With HSE06, we obtain for NiInO3 (Pnma, orthorhombic) a magnetic moment of 0.00 μB per atom.
With r2SCAN, we obtain for Mn2Fe5Al (P4/mmm, tetragonal) a largest site-resolved magnetic moment of 3.71 Bohr magnetons, a spontaneous magnetization of 1.30 T and an abs((N_↑ − N_↓)/(N_↑ + N_↓)) at EF of 61 %.
With a photovoltaic cell's simulation (drift-diffusion, with HSE06's gap and AMSET on r²SCAN's bands), we obtain for Rb2GeS3 (C2/m) a solar cell efficiency of 0.183 %, a fill factor under solar illumination of 73 %, a short-circuit current per unit incident power under solar illumination of 1 mA/W and a Voc under sunlight of 2.38 V.
With r2SCAN, we obtain for B2 ScIr(100) surface (Pm-3m, cubic) a work function φ of 3.65 eV.
Calculations on MnRu2Al3 (P4/mmm, tetragonal) with r2SCAN yield a calculated band-gap energy of 0.00 eV.
Calculations on the (01-12) surface of InSbS2 (R-3m) with r²SCAN+rVV10 yield a surface formation energy of 0.23 J/m2.
Calculations on Zn2GeS4 (Pmn21, orthorhombic) with r2SCAN yield a shear modulus μ of 27 GPa and an E of 67 GPa.
With r2SCAN, we obtain for Na2MnO3 (C2/m, monoclinic) a D_calc of 4.02 g/cm3, an energy above the convex hull of competing phases of -72 meV atom⁻¹ and a crystal binding energy relative to isolated atoms of 4.31 eV per atom.
With r²SCAN+rVV10, we obtain for Mg2CdZnS4 (I-42m, tetragonal) a V/N of 22.2 Å3/atom.
With HSE06, we obtain for CdSb2O6 (P-31m, trigonal) a calculated minimum direct band gap of 3.84 eV.
Calculations on Cs2MgH4 (I4/mmm, tetragonal) with diffusion Monte Carlo on cohesion (with LDA's fixed nodes) yield an E_coh (DMC) of 2.13 eV per atom.
Calculations on BiCu7O12 (Im-3, cubic) with r²SCAN+U yield a V/N of 9.7 Å3/atom.
With r²SCAN+DMFT at 600 K, paramagnetic, we obtain for LaNiO2(O2) (P-1, triclinic) a largest DMFT instantaneous on-site magnetic moment (z component) of 1.34 Bohr magnetons, a maximum persistent local magnetic moment along one axis in the paramagnetic state (DMFT) of 1.00 Bohr magnetons and a paramagnetic DFT+DMFT gap of 1.91 eV.
With r2SCAN, we obtain for CdAs2O6(10-12) surface (P-31m, trigonal) a valence band maximum below the vacuum level of 7.63 eV.
Calculations on LiAsTeO6 (R3) with r2SCAN yield a D_calc of 5.68 g/cm3, an energy above the convex hull of competing phases of 109 meV atom⁻¹ and a crystal binding energy relative to isolated atoms of 3.91 eV per atom.
With r²SCAN+rVV10, we obtain for In2BiSe(10-12) surface (P-3m1, trigonal) a work function φ of 4.71 eV.
Calculations on Li5TiAs3 (P21/c) (start: r²SCAN) with derived from DFT (r²SCAN) yield a r²SCAN bandgap before the G₀W₀ correction of 1.00 eV.
Calculations on Ba3(PSe4)(PO4) (P-1, triclinic) with r2SCAN yield a B0 of 36 GPa.
Calculations on V8N (P42/mnm, tetragonal) with r2SCAN yield a magnetic moment of 0.00 μB per atom.
In experiments on FeO (Fm-3m), the formation enthalpy is -272 kJ/mol. With HSE06, we obtain for FeO (C2/c, monoclinic) a formation energy of -1.53 eV per atom.
With r2SCAN, we obtain for Ba2NbO3N (Pnma, orthorhombic) a formation energy of -2.58 eV per atom.
Calculations on SrAuO2 (C2/m, monoclinic) with HSE06 yield a magnetic moment of 0.00 μB per atom.
Calculations on MnRu3(10-13) surface (P63/mmc, hexagonal) with r2SCAN yield a work function φ of 4.39 eV.
With r²SCAN+rVV10, we obtain for AuGaSe2 (Cc, monoclinic) a formation energy of -0.41 eV per atom.
With r2SCAN, we obtain for Ta4BeGa (P4/mcc, tetragonal) a formation energy of -0.29 eV per atom.
In experiments on Ni(N2H5)2(SO4)2 (P-1), the volume is 8.51 Å³/atom (293 K, diffraction). Calculations on Ni(N2H5)2(SO4)2 (P-1) with r²SCAN+rVV10 yield a V/N of 8.3 Å3/atom.
With HSE06, we obtain for Ba2AgO3 (Immm) a V/N of 18.1 Å3/atom.
With HSE06, on rev-vdW-DF2's cells, we obtain for ZrSe3 (P21/m, monoclinic) a HSE06 bandgap shift ΔEg for +1% in-plane strain of 207 meV.
With HSE06, we obtain for NaNbO2 (P63/mmc, hexagonal) a calculated band-gap energy of 2.27 eV.
Calculations on Ag2GeO3 (P212121, orthorhombic) with r²SCAN+rVV10 yield a V/N of 14.1 Å3/atom.
In experiments on CuI (F-43m), the band gap is 3.1 eV (approximate value). Calculations on γ-CuI (F-43m) with r²SCANh yield a calculated band-gap energy of 2.45 eV.
With r2SCAN, we obtain for CrVS3 (R-3, rhombohedral) a D_calc of 3.82 g/cm3, an energy above the convex hull of competing phases of 40 meV atom⁻¹ and a crystal binding energy relative to isolated atoms of 4.50 eV per atom.